DFT results

crystal & symmetry & case & method & remark & result & experiment \\
\hline
GaAl5As3Sb3 & Cm & neutral Ga-on-Al antisite (site 2 of 5), 24-atom cell & HSE & - & computed widest gap in the density of states around E_F 1.253 eV; computed energy gap between occupied and unoccupied states 1.253 eV & - \\
Be4NaAs3 & R-3m & neutral sodium monovacancy, periodic cell with 32 atoms & HSE & doubtful: the k-mesh, or the interpolation on it, may be too coarse & computed widest gap in the density of states around E_F 0.971 eV & - \\
CuAsO4 & C2/c & neutral copper monovacancy, periodic cell with 36 atoms & vdW-DF-cx & - & computed widest gap in the density of states around E_F 0.651 eV; computed energy gap between occupied and unoccupied states 0.055 eV & - \\
tungsten(IV) telluride (WTe2) & - & substitutional selenium on the tellurium site in a sheet, x_Se = 7.14% & HSE & - & computed widest gap in the density of states around E_F 1.565 eV; computed energy gap between occupied and unoccupied states 1.565 eV & - \\
RbSb & P212121 & Bi substituting for Sb (7-fold site), 1 in 16 & GGA-PBEsol & - & computed widest gap in the density of states around E_F 0.562 eV; computed energy gap between occupied and unoccupied states 0.562 eV & undoped RbSb (P212121): band gap = 0.88 eV \\
Nb2TiMgO8 & C2 & substitutional germanium on the niobium site (8-fold site), 1 out of 4 & HSE & - & computed widest gap in the density of states around E_F 3.421 eV; computed energy gap between occupied and unoccupied states 0.000 eV; net magnetic moment of the simulation cell (spin only) 1 μ_B; maximum atom-resolved spin moment 0.257 μ_B & - \\
ordered Si0.5Ge1.5N2O & P1 & - & GW (G0W0@r2SCAN) & - & computed widest gap in the density of states around E_F 5.534 eV; computed energy gap between occupied and unoccupied states 5.534 eV & - \\
ordered W0.25Mo0.75S0.25Te1.75 & P1 & substitutional bismuth on the tellurium site (site 7 of 7), 1 out of 28 & DD-r2SCANH & - & computed widest gap in the density of states around E_F 0.570 eV; computed energy gap between occupied and unoccupied states 0.337 eV; net magnetic moment of the simulation cell (spin only) 1 μ_B; maximum atom-resolved spin moment 0.478 μ_B & - \\
AlRbS2 & Ama2 & substitutional phosphorus on the sulfur site (5-fold site), 1 out of 16 & HSE & - & computed widest gap in the density of states around E_F 2.023 eV; computed energy gap between occupied and unoccupied states 1.966 eV; net magnetic moment of the simulation cell (spin only) 1 μ_B; maximum atom-resolved spin moment 0.448 μ_B & - \\
cesium metazirconate (Cs2ZrO3) & Cmcm & - & HSE & - & computed widest gap in the density of states around E_F 5.444 eV; computed energy gap between occupied and unoccupied states 5.444 eV & - \\
Na2UTe2O10 & C2/m & - & GGA-PBEsol & - & computed widest gap in the density of states around E_F 2.075 eV; computed energy gap between occupied and unoccupied states 2.075 eV & - \\
rhombohedral barium bismuth oxide & - & - & BEEF-vdW & - & computed widest gap in the density of states around E_F 0.272 eV; computed energy gap between occupied and unoccupied states 0.272 eV & - \\
Hf4ZrS6Se4 & P3m1 & - & RS-DDH & - & computed widest gap in the density of states around E_F 1.364 eV; computed energy gap between occupied and unoccupied states 1.364 eV & - \\
ordered Ga0.5Al0.5P0.5As0.5 & Pmm2 & substitutional tellurium on the arsenic site, x_Te = 25% & SG4 & - & computed widest gap in the density of states around E_F 0.591 eV; computed energy gap between occupied and unoccupied states 0.000 eV & - \\
silicon(IV) oxide (SiO2) & C2/c & substitutional iridium on the silicon site (site 2 of 2), 1 out of 18 & HSE & - & computed widest gap in the density of states around E_F 2.463 eV; computed energy gap between occupied and unoccupied states 2.463 eV; net magnetic moment of the simulation cell (spin only) 1 μ_B; maximum atom-resolved spin moment 0.417 μ_B & undoped SiO2 (phase not stated): band gap = 9.0 eV (300 K) \\
HMnOCl & Cmc2_1 & substitutional aluminum on the manganese site, 1 out of 8 & HSE & - & computed widest gap in the density of states around E_F 3.067 eV; computed energy gap between occupied and unoccupied states 0.669 eV; net magnetic moment of the simulation cell (spin only) 4 μ_B; maximum atom-resolved spin moment 4.446 μ_B & - \\
BaMgPF & P4/nmm & - & WC & - & computed widest gap in the density of states around E_F 1.696 eV; computed energy gap between occupied and unoccupied states 1.696 eV & - \\
Ga4Al3P7 & R3 & As substituting for P (site 3 of 3), 1 in 21 & r2SCAN+rVV10 & - & computed widest gap in the density of states around E_F 1.833 eV; computed energy gap between occupied and unoccupied states 1.833 eV & - \\
delafossite CuGaO2 & R-3m & - & GW (G0W0@r2SCAN) & - & computed widest gap in the density of states around E_F 2.290 eV; computed energy gap between occupied and unoccupied states 2.290 eV & band gap = 2.55 eV (powder, optical absorption) \\
HfS2Br2 & - & Te substituting for S (site 2 of 2) in a sheet, 1 in 12 & TASK & - & computed widest gap in the density of states around E_F 2.309 eV; computed energy gap between occupied and unoccupied states 2.309 eV & - \\
ZrS2I2 & C2/m & neutral zirconium monovacancy, periodic cell with 30 atoms & HSE06+D3(BJ) & doubtful: a hybrid seldom loses a moment, so this one has probably kept a false state from its start & computed widest gap in the density of states around E_F 0.593 eV; computed energy gap between occupied and unoccupied states 0.396 eV; net magnetic moment of the simulation cell (spin only) 0.001 μ_B; maximum atom-resolved spin moment 0.327 μ_B & - \\
2H-tungsten(IV) selenide & - & - & HSE & - & computed widest gap in the density of states around E_F 1.513 eV; computed energy gap between occupied and unoccupied states 1.513 eV & band gap = 1.2 eV (indirect) \\
Sn2Ge3Si3 & Amm2 & neutral H interstitial, 32-atom cell & HSE & doubtful: a missing or small moment may come from starting with too little spin, or none & computed widest gap in the density of states around E_F 0.361 eV; computed energy gap between occupied and unoccupied states 0.000 eV; net magnetic moment of the simulation cell (spin only) 0.000 μ_B; maximum atom-resolved spin moment 0.000 μ_B & - \\
Al4Ga2P3As3 & P3m1 & - & HSE12s & - & computed widest gap in the density of states around E_F 1.945 eV; computed energy gap between occupied and unoccupied states 1.945 eV & - \\